O6 Si2 Sr1 Zn1 (C2/c); r2SCAN; computed band gap: 4.91 eV
beta-TeI (C2/m); r²SCAN+rVV10; density: 5.46 g/cm³; energy above competing phases: 0 meV/atom; cohesive energy: 2.07 eV/atom [experimental value: density = 5.57 g/cm³ (β, single crystal, observed density, direct density measurement)]
Ac3RuIr2Sn3 intermetallic (P-62m), pair: Ir Ru; PET-MAD, in a cluster expansion on structures that the potential relaxed and DFT didn't; disordering temperature by a learned potential's cluster expansion: 1445 K; share of antisites at 1000 K by a learned potential's cluster expansion: 15.2 %; ordering energy by a learned potential's cluster expansion: 27 meV per atom
post-perovskite Al2O3; HSE06; volume: 8.1 Å³ per atom [experimental value: Al2O3 (R-3c): volume = 8.50 Å³/atom (diffraction)]
magnesium manganese iodide MgMnI5 (Cm); r²SCAN+rVV10; net magnetic moment: 0.57 μB per atom
Ba1 S2 Te1 (P-42_1m); r²SCAN+rVV10; net magnetic moment: 0.00 μB per atom
SnWO4 (I41/a); HSE06; computed least direct gap: 3.39 eV [experimental value: SnWO4 (β, cubic, P213): band gap = 2.6 eV]
lithium silver iodide LiAgI2 (I-42d); r²SCAN+rVV10; density: 4.62 g/cm³; energy above competing phases: 14 meV/atom; cohesive energy: 2.73 eV/atom
Th3Tl5 (Cmcm); r²SCAN+rVV10; density: 12.73 g/cm³; energy above competing phases: -12 meV/atom; cohesive energy: 4.13 eV/atom; states at Fermi level: 0.52 per eV per atom
magnesium platinum boride Mg2Pt2B (P4/mbm); PBEsol; density: 10.07 g/cm³; states at Fermi level: 0.29 per eV per atom
Cs2BaHgSb2 (Pmc21), temperature: 300; Boltzmann equation in PET-OMAD, on a structure that the potential relaxed and DFT didn't; share of the lattice thermal conductivity that is tunnelling between modes at 300 K by the Boltzmann equation in a learned potential: 42 %; share of the heat-carrying phonons' scattering that is by four-phonon collisions at 300 K by the Boltzmann equation in a learned potential: 17 %; free path beyond which half of the heat is carried at 300 K by the Boltzmann equation in a learned potential: 4.5 nm
Ba2Au2Pb intermetallic (P4/mbm); r2SCAN; net magnetic moment: 0.00 μB per atom
ZnAl2 intermetallic (P-3m1); PBEsol; logarithmic mean energy of the phonons that couple: 18.5 meV; London penetration depth without defects: 21 nm; coherence length without defects: 1295 nm; spread of the superconducting gap over the Fermi surface: 28 %; product of λ and the phonons' mean square energy: 283 meV²
RbNa2B3O6 (C2/c); r2SCAN; density: 2.77 g/cm³; energy above competing phases: 33 meV/atom; cohesive energy: 5.61 eV/atom
CuBe2BS4 (Pmc21); r2SCAN; computed band gap: 2.78 eV
Ba5 C12 Ca1 N12 O12 (R-3); r²SCAN+rVV10; volume: 12.9 Å³ per atom
sodium palladium hydride Na2PdH6 (Fm-3m); r²SCAN, averaged at 300 K; mean hole mass: 1.12 mₑ
chalcopyrite ZnSiP2 (I-42d); r2SCAN; electronic permittivity by r2SCAN: 9.49 [experimental value: electronic permittivity = 9.68 (along c, 300 K, infrared reflectivity)]
KNaB2O4 (R-3); r2SCAN; volume: 12.6 Å³ per atom
Ga4SnS4 (I-4); r²SCAN+rVV10; volume: 23.4 Å³ per atom
TiNb8Ga intermetallic (R3m); r2SCAN; net magnetic moment: 0.00 μB per atom
cesium yttrium cadmium selenide CsYCdSe3 (Cmcm), gap: HSE06, wavelength: 589, thickness: 500; r²SCAN with spin-orbit coupling, by independent particles and with the shift to HSE06's gap; spread of the onset of absorption between polarisations with spin-orbit coupling: 0.08 eV; absorption coefficient at 589 nm with spin-orbit coupling: 0.00 per μm; limiting solar efficiency of a film 500 nm thick with spin-orbit coupling: 3.7 %; electronic permittivity by independent particles with spin-orbit coupling: 5.20; Abbe number with spin-orbit coupling: 11.1
F5 Hg2 O1 Ta1 (Amm2); r²SCAN+D4; net magnetic moment: 0.00 μB per atom
Hf3InC2 (P63/mmc); r²SCAN+rVV10; volume: 15.8 Å³ per atom